{"formula": "MoW2Si6", "sg": "No. 21", "case": "+0.8% uniaxial strain along [100]", "xc": "PET-OMAD-S (machine-learned potential)", "average volume per atom [Å³ per atom]": 13}
{"formula": "Co6MoTi", "sg": "No. 187", "xc": "EAM (force field)", "min. optical phonon freq. at Γ (imag. as negative) [cm-1]": 67.98}
{"formula": "β1-trinickel silicide", "xc": "DFT (PBE)", "remark": "without LO-TO splitting", "highest-frequency Γ mode without LO–TO splitting [cm-1]": 318}
{"formula": "Ta2ScLuO8", "sg": "No. 3", "case": "-2.25% biaxial strain in the (001) plane", "xc": "r2SCANh", "theoretical band gap Eg [eV]": 5.6}
{"formula": "T1-phase sodium niobate", "xc": "DFT (PBE)", "remark": "doubtful: it includes the strain energy of another functional's geometry", "energy difference ΔE with respect to the Pm-3m phase [meV per atom]": -13.08}
{"formula": "fcc palladium", "case": "at 5 GPa", "experiment": "Pd (Fm-3m) at ambient pressure: volume = 14.71 Å³/atom (diffraction)", "xc": "GFN1-xTB (tight binding)", "average volume per atom [Å³ per atom]": 15}
{"formula": "ordered AlW0.5Mo0.5", "sg": "No. 12", "case": "+2% biaxial strain in the (001) plane", "xc": "DFT (PBEsol)", "DOS near EF (about ±0.2 eV) [states/eV per atom]": 0.517, "average electron speed at the Fermi level [10⁵ m/s]": 6.153, "total energy per atom referenced to zero strain [meV per atom]": 13.60, "average of the two in-plane principal stresses (tension taken as positive) [GPa]": 7.095}
{"formula": "Ga4AsSb3", "sg": "R3m", "experiment": "GaAs0.25Sb0.75 (alloy, F-43m): band gap = 0.68 eV (polycrystal, 300 K, optical)", "xc": "DFT-LDA", "theoretical band gap Eg [eV]": 0.0}